Computed values

With r2SCAN, we obtain for ScTaGa2As2 (F222) a theoretical electronic band gap of 0.0 eV.

With GFN1-xTB (tight binding), we obtain for ordered Sn0.125Ge0.125Si0.75 (Pm) (+1.5% uniaxial strain along [010]) a theoretical electronic band gap of 0.0 eV.

Calculations on Li2HCl (R-3m) (+3% uniaxial strain along [1-100], other dimensions held) with PBEsol yield a theoretical electronic band gap of 3.7 eV.

Calculations on ScZnAlO4 (R3m) (-3.6% biaxial strain in the (0001) plane) with HSE06 yield a theoretical electronic band gap of 5.1 eV.

With r²SCAN+rVV10, we obtain for HfSSe (P63mc) (at 1 GPa) a theoretical electronic band gap of 0.2 eV.

With r2SCAN, we obtain for ScNi2Si2 (I4/mmm) a theoretical electronic band gap of 0.0 eV.

Calculations on a free-standing 2D crystal of TiMoSe2Te2 with HSE03 yield a theoretical electronic band gap of 0.0 eV.

With HSE06, we obtain for PbSiP2 (R3m) a theoretical electronic band gap of 0.8 eV.

Calculations on Y3InN4 (C2/c) with HSE06 yield a theoretical electronic band gap of 2.2 eV.

With PBE, we obtain for Pb4ZnSnTe6 (P-3m1) a theoretical electronic band gap of 0.2 eV.

Calculations on beta-Ga2O3 (+2.4% biaxial strain in the (001) plane) with HSE06@PBE yield a theoretical electronic band gap of 3.6 eV. In experiments on unstrained Ga2O3 (C2/m), the band gap is 4.9 eV (direct).

With r2SCAN, we obtain for Sc2AlN3 (Immm) (+3% biaxial strain in the (001) plane, other dimensions held) a theoretical electronic band gap of 1.0 eV.

Calculations on WTiGe2 (Pmm2) (-1.5% uniaxial strain along [001]) with r2SCAN yield a theoretical electronic band gap of 0.0 eV.

With PBE, we obtain for ZrSiS (P4/nmm) (+1% biaxial strain in the (001) plane, other dimensions held) a theoretical electronic band gap of 0.0 eV. When unstrained ZrSiS (tetragonal layered, P4/nmm) is measured, the band gap is 0 eV (metallic, no gap).

Calculations on TiO2 (P3121) (+0.5% uniaxial strain along [11-20]) with r2SCAN yield a theoretical electronic band gap of 3.9 eV. When unstrained TiO2 (phase not stated) is measured, the band gap is 3.0 eV (298 K).

Calculations on Ba2Sn2Se3S (I4/mmm) (at 1 GPa) with HSE06 yield a theoretical electronic band gap of 0.7 eV.

With HSE06@PBE, we obtain for a sheet of HfZrS4 (+0.8% uniaxial strain along a shortest lattice vector) a theoretical electronic band gap of 2.0 eV.

Calculations on a free-standing 2D crystal of NaGaI4 with r2SCAN yield a theoretical electronic band gap of 1.3 eV.

Calculations on TiSnTe4 (P2/m) with rSCAN yield a theoretical electronic band gap of 0.0 eV.

Calculations on CdZn2O3 (Imm2) (-0.75% biaxial strain in the (001) plane) with optB86b-vdW yield a theoretical electronic band gap of 0.2 eV.

With PBE, we obtain for Na5LiS6 (Amm2) (-2.25% biaxial strain in the (001) plane) a theoretical electronic band gap of 0.6 eV.

With revTPSS, we obtain for Mo6SnS8 (R-3) a theoretical electronic band gap of 0.0 eV. Experimentally, Mo6SnS8 (R-3) has a band gap of 0 eV (a metal, no gap).

Calculations on Hg5Zn3S7Se (P3m1) (-0.5% biaxial strain in the (11-20) plane) with PBEsol yield a theoretical electronic band gap of 0.0 eV.

Calculations on AgCd2AlS4 (Pmn21) (+2% biaxial strain in the (001) plane) with HSE06@PBE yield a theoretical electronic band gap of 2.6 eV.

With HSE06@PBE, we obtain for H2PbAlO2F3 (P-1) (+1.2% biaxial strain in the (001) plane) a theoretical electronic band gap of 5.8 eV.

Calculations on ordered Hg0.5Zn0.5Se (P3m1) with PBE+D3(BJ) yield a theoretical electronic band gap of 0.0 eV.

With SCAN, we obtain for Cs2PdF6 (Fm-3m) (+2% uniaxial strain along [111]) a theoretical electronic band gap of 2.9 eV.

Calculations on SiSn (F-43m) with rSCAN yield a theoretical electronic band gap of 0.7 eV.

Calculations on gahnite (ZnAl2O4) (-0.8% biaxial strain in the (001) plane) with PBE yield a theoretical electronic band gap of 3.9 eV.

With PBEsol, we obtain for Ta3As5 (Pmmm) (at 4 GPa) a theoretical electronic band gap of 0.0 eV.

Calculations on HfZrTi2S8 (P422) with PBEsol+U yield a theoretical electronic band gap of 0.3 eV.

With r2SCAN, we obtain for NiCuAl2 (P4/mmm) (+3% uniaxial strain along [001]) a theoretical electronic band gap of 0.0 eV.